DFT results

At the HSE06@PBE level, the (110) face of ordered Ge0.5Si0.5O2 [C2221, #20] (t_film = 5.1 Å) shows a theoretical E_gap of 5.98 eV.

According to DFT-PBE, Ga substituting for Ge (4-fold site) in SnGe5N8 [R-3m] (10% Ga) has a theoretical largest gap near E_F of 1.043 eV and a theoretical occupied-unoccupied gap of 0.000 eV.

At the DFT-PBE level, the (11-20) face of PbCdTe2 [R-3m, #166] (t_film = 6.7 Å) shows an electron affinity (EA) of 4.52 eV.

At the DFT-r2SCAN level, a freestanding sheet of rhombohedral CrCl3 (2-layer) shows an ionization energy of 7.39 eV.

At the MACE-MPA-0 (machine-learned potential) level, MoWCr2Si8 [P-1, #2] shows a cell volume per atom of 12.9 A^3/atom.

At the revPBE level, the (11-20) face of CuPt-ordered InP0.5As0.5 (t_film = 6.3 Å) shows an electron affinity (EA) of 4.36 eV.

In the lab, SrTiO3 (Pm-3m) shows an electron affinity of 3.9 eV. At the DFT-PBE level, the (100) face of tetragonal SrTiO3 [I4/mcm, #140] (t_film = 8.3 Å) shows an electron affinity (EA) of 3.67 eV.

According to DFT-PBEsol, Va_Cd× in ordered Mg0.5Cd0.5F2 [Cmmm, #65] (+1.5% biaxial strain in the (010) plane ({110} in the parent tetragonal cell), 24-atom supercell) has a mean radial shift ⟨Δr⟩ of the defect's first neighbours (negative if inward) of 0.122 Å and a maximum displacement of a host atom from its unrelaxed position of 0.239 Å.

At the RPBE+D3 level, the (100) face of GaSb [I-4m2, #119] (t_film = 13.9 Å) (remark: doubtful: it includes the strain energy of another functional's geometry) shows a surface energy σ of 0.61 J/m2.

At the DFT-r2SCAN level, the (010) face of orthorhombic Ca2Ge (t_film = 9.6 Å) shows an electron affinity (EA) of 2.63 eV.

Experiment gives Sb2SeTe2 (R-3m) a = 4.178, c = 29.896 Å (rhombohedral tetradymite, 300 K, hexagonal setting, powder XRD). At the PBE+D3(BJ) level, tetradymite-type Sb2SeTe2 shows a unit-cell edge length a of 4.188 Å and a unit-cell parameter c of 29.30 Å.

According to DFT-r2SCAN, GaSbP6 [R3m] has a near-Fermi-level density of states (DOS, window half-width ≈ 0.2 eV) of 0.178 states/eV per atom.